Computed values

r2SCAN gives tetragonal Hf2 Re1 Rh1 (space group P4/mmm) a mean atomic volume of 17 Å³ per atom.
PBE0@PBE gives layered hexagonal MgMoN$_{2}$ (+1.5% equibiaxial strain in (0001)) a calculated lowest direct bandgap of 2.898 eV.
r2SCAN predicts that cubic As4 Si3 (space group P$\bar{4}$3m) (under uniaxial strain of -1.5% in the [111] direction) has a strain energy E$_{s}$ of 2.111 meV/atom and an axial stress under uniaxial loading (tensile positive) of -2.068 GPa.
PBEsol+D3(BJ) predicts that cubic neon (Ne) (space group Fm$\bar{3}$m) has a calculated lowest direct bandgap of 11.84 eV. When Ne (Fm-3m) is measured, the band gap is 21.58 eV (at an unstated temperature, by optical transmission, on a film).
r²SCAN+rVV10 gives SrPtO3 (space group P63/mmc) a reciprocal of the direction-averaged inverse hole effective mass of 1.742 m_0.
HSE06 predicts that tetragonal Pd6 Sb1 Te2 (space group I4mm) (+1% equibiaxial strain in (001)) has a calculated energy band gap of 0.0 eV.
PBEsol predicts that trigonal Hf1 Mo3 N6 Ti2 (space group P3m1) has a mean atomic volume of 10 Å³ per atom.
r2SCAN predicts that NaCl-type neptunium monophosphide has an E$_{form}$ of -1.4 eV/atom.